Computed values

| formula | symmetry | case | measured | functional | remark | result |
|---|---|---|---|---|---|---|
| Ir2NiAg3 | C2/m | - | - | HSE06 | - | calculated Eg 0.00 eV |
| TaNbPt₃ | #99 | - | - | PET-OMat-S (machine-learned potential) | - | ΔEf -0.65 eV atom⁻¹ |
| CaHfN₂ | #166 | R3̄m configuration | - | r2SCANh | - | calculated Eg 1.50 eV |
| PtSTe | #216 | - | - | r2SCAN0 | - | calculated Eg 1.87 eV |
| Nb₂Ti₃N₅ | #187 | - | - | r2SCAN | - | net magnetization 0.29 Bohr magnetons per atom |
| CoNiGeSi | #6 | ε_biax = +1% in the (001) plane | - | LDA | - | density of states N(E) averaged over approximately EF ± 0.2 eV 0.353 states/eV per atom |
| AuCuIn₂Bi₄ | #156 | ε_biax = -1% in the (0001) plane | - | r2SCAN | - | density of states N(E) averaged over approximately EF ± 0.2 eV 0.450 states/eV per atom; energy relative to the unstrained structure 1.167 meV/atom; avg. in-plane stress (+ = tension) -0.650 GPa |
| Pd₂Sn₃ | #164 | at the lattice parameters of Pd₂In₃ | - | r2SCAN | - | density of states N(E) averaged over approximately EF ± 0.2 eV 0.438 states/eV per atom |
| Na₂MgSnS₄ | #121 | - | - | TASK | - | calculated Eg 3.56 eV |
| Ba₂Si₃O₈ | #4 | ε_biax = -1.5% in the (001) plane | - | rigid-ion Morse (force field) | - | energy relative to the unstrained structure 1.523 meV/atom; avg. in-plane stress (+ = tension) -1.034 GPa |
| gray As | - | -2% [11̄00] uniaxial strain | As (R-3m): highest zone-centre phonon 256 cm⁻¹ (at room temperature, by Raman spectroscopy, on a single crystal) | LDA | without LO-TO splitting | maximum zone-center phonon frequency (no LO-TO splitting) 236 cm⁻¹ |
| MgNiC₂O₆ | #148 | - | - | PBEsol+DMFT | - | calculated Eg 5.64 eV |
| TaPd₆Zn | #123 | at p = 6 GPa | - | HSE12s | - | calculated Eg 0.00 eV |
| Sr₂PdCd | #123 | - | - | PBEsol | - | V/N 27.7 A^3/atom |
| Zn3Se2Te | I-4m2 | - | - | LAK | - | electron band mass 0.13 m₀ |
| Ca₂Ir₄InGe₃ | #115 | -2.4% [001] uniaxial strain | - | HISS | - | V/N 18.4 A^3/atom |
| Ti₅Nb₄Ir | #123 | at the lattice parameters of Ti₅Mo₄Ir | - | PBEsol | - | density of states N(E) averaged over approximately EF ± 0.2 eV 1.322 states/eV per atom |
| Sn₂ZrPbO₆ | #99 | - | - | MACE-MPA-0 (machine-learned potential) | - | V/N 14.7 A^3/atom |
| ZrRhGa | P-62m | - | - | WC | - | density of states N(E) averaged over approximately EF ± 0.2 eV 0.622 states/eV per atom |
| Au3Cu4Si | P4/mmm | at 9 GPa | - | r2SCAN | - | V/N 13.4 A^3/atom |
| HfTiSe2Te2 | P3m1 | - | - | r2SCAN+D3(BJ) | doubtful: the average over energy may be far from the value at the Fermi level itself, and can even change the other way | density of states N(E) averaged over approximately EF ± 0.4 eV 0.347 states/eV per atom |
| Lu₂PBi | #129 | - | - | SOGGA11 | - | calculated Eg 0.00 eV |
| LaMnSbO₆ | #149 | at p = 6 GPa | - | r2SCAN | - | net magnetization 0.33 Bohr magnetons per atom |
| AgHF₂ | #194 | ε_biax = +0.8% in the (0001) plane | - | MS1 | - | energy relative to the unstrained structure 0.025 meV/atom; avg. in-plane stress (+ = tension) 0.218 GPa |